Task: estimate the r²SCAN result for alpha-quartz silica [P3_121].
Answer: relative total energy (P6222 phase taken as zero) -8.22 meV per atom

Q: What does GFN1-xTB (tight binding) give for Ti3NiS6 [R-3] (-3% uniaxial strain along [1-100]) (remark: doubtful: it relaxed to a cell whose proportions differ from the given one's by over 8%)?
A: The volume per atom is 17 A^3/atom.
As measured, unstrained Ti3NiS6 (R-3) has a volume of 16.95 Å³/atom (diffraction).

Q: What does AM05 give for spinel zinc gallate [Fd-3m]?
A: The computed energy gap is 2.6 eV.

Q: What does PBEsol give for AlGa2N2P [Imm2]?
A: The elastic Debye temperature θD is 574.3 K.

Task: estimate the r²SCAN result for YSc2InC (yttrium scandium indium carbide) [P4/mmm].
Answer: volume per atom 20 A^3/atom

Task: estimate the LDA result for Ca2SeF2 [P-3m1] (on the lattice of Ca2SF2).
Answer: average electron effective mass 0.63 m₀

Task: estimate the rev-vdW-DF2 result for Co3Si (cobalt silicide) [Pm-3m].
Answer: elastic stiffness coefficient c12 198.3 GPa, elastic stiffness coefficient c44 169.1 GPa, maximum spin magnetic moment on a single atom 0.320 Bohr magnetons and Poisson's ratio (Voigt–Reuss–Hill average) 0.289

Task: estimate the PBEsol+DMFT result for ordered Ta1.5Nb0.5O3 [P-1] (-2.4% [100] uniaxial strain).
Answer: maximum long-time d-shell magnetic moment in the paramagnetic phase 0.034 Bohr magnetons and maximum instantaneous local moment of a d shell 1.554 Bohr magnetons

Task: estimate the LDA result for CaSbAsO6 [P-31m].
Answer: computed energy gap 2.8 eV

Task: estimate the r²SCAN result for NaBi2TaO6 (sodium bismuth tantalum oxide) [R3] (ordered, space group R3, 46% unlike pairs).
Answer: volume per atom 15 A^3/atom

Q: What does r²SCAN give for the Ta-Au compound TaAu3 [Pmmn] (in the ZrAu3 lattice)?
A: The D(E) averaged from about 0.2 eV below to about 0.2 eV above EF is 0.355 states/eV per atom, the Voigt–Reuss–Hill shear modulus is 46.40 GPa, the Young's modulus (Voigt–Reuss–Hill average) is 125.1 GPa, the Poisson's ratio (Voigt–Reuss–Hill average) is 0.348, the polycrystalline longitudinal sound velocity is 3.366 km/s and the S-wave velocity of the polycrystalline material is 1.626 km/s.

Q: What does rVV10 give for TaMo2Se2Te4 [P3m1]?
A: The formation enthalpy is -0.3 eV atom⁻¹.

Q: What does PBEsol give for RbNbCl6 [C2/m] (remark: doubtful: it relaxed to a cell whose proportions differ from the given one's by over 8%)?
A: The formation enthalpy is -1.6 eV atom⁻¹.

Task: estimate the MACE-MPA-0 (machine-learned potential) result for CsRb2PO4 [I-42m].
Answer: formation enthalpy -2.2 eV atom⁻¹

Q: What does PBEsol give for La2AlLuO6 (lanthanum aluminum lutetium oxide) [Pm] (under uniaxial strain of +2% in the [001] direction, other dimensions fixed) (remark: doubtful)?
A: The orientationally averaged effective hole mass (harmonic average) is 2.265 m₀.

Task: estimate the PET-OMAD-S+D3(BJ) (machine-learned potential) result for Al4SiC4 [P63mc] (-3% biaxial strain in the (0001) plane).
Answer: strain energy 31.50 meV per atom and mean in-plane normal stress in the tension-positive convention -16.34 GPa

Task: estimate the evGW@r2SCAN result for CuNCO [P2_1/m].
Answer: computed energy gap 5.5 eV

Q: What does r²SCAN give for Y6N5F [C2/m] ((001) biaxial strain, ε = +1%)?
A: The volume per atom is 15 A^3/atom.

Q: What does rigid-ion Morse (force field) give for TiSn3O8 (titanium tin oxide) [Immm]?
A: The volume per atom is 12 A^3/atom.

Q: What does LDA give for the La-Ni-Rh-Sn compound LaNiRhSn2 [P4/nmm] ((001) biaxial strain, ε = -4.5%) (remark: doubtful)?
A: The D(E) averaged from about 0.2 eV below to about 0.2 eV above EF is 0.560 states/eV per atom.

Task: estimate the HSE06 result for SrCrF4 (strontium chromium fluoride) [I4/mcm] (AFM, alternating (101) planes).
Answer: computed energy gap 4.7 eV

Q: What does LDA give for MgB2GeO6 [R-3]?
A: The volume per atom is 9 A^3/atom.

Q: What does SCAN give for Mn3AuN (manganese gold nitride) [P-4m2]?
A: The formation enthalpy is -0.6 eV atom⁻¹.

Q: What does PBEsol give for the Fe-Bi compound FeBi2 [I4/mcm] (ferromagnetic alignment)?
A: The magnetization M is 0.8 Bohr magnetons per atom.

Q: What does rVV10 give for V3ReS6Se2 [Imm2]?
A: The crystallographic density Dx is 5.127 g/cm3, the average nearest-neighbor distance ⟨dNN⟩ is 2.399 Å, the cell parameter a is 3.223 Å, the lattice constant b is 24.78 Å, the c-axis lattice parameter is 5.591 Å and the average V-site bond length (6 nearest neighbors) is 2.419 Å.

Q: What does PBEsol give for Lu3AlTe6 (lutetium aluminum telluride) [R-3]?
A: The formation enthalpy is -1.0 eV atom⁻¹.

Task: estimate the OFR2 result for Co2NiAg3 [P3m1] (+1% biaxial strain in the (0001) plane).
Answer: magnetization M 0.7 Bohr magnetons per atom

Task: estimate the PBEsol result for the Mn-Sn compound MnSn6 [Cmcm].
Answer: D(E) averaged from about 0.4 eV below to about 0.4 eV above EF 0.623 states/eV per atom, spin polarization around the Fermi energy -14.83 % and maximum spin magnetic moment on a single atom 3.214 Bohr magnetons

Q: What does M05-2X give for C14H24Pb2 [C2/m]?
A: The computed minimum direct band gap is 8.167 eV.

Q: What does PET-MAD-S 1.6 (machine-learned potential) give for Ti3HfNb2GeSi2 [Amm2]?
A: The volume per atom is 16 A^3/atom.

Task: estimate the r²SCAN result for ZnTiN2 [Pna21].
Answer: formation enthalpy -1.1 eV atom⁻¹

Q: What does PBEsol give for TlAsP2S6 [P2_1]?
A: The computed energy gap is 1.7 eV.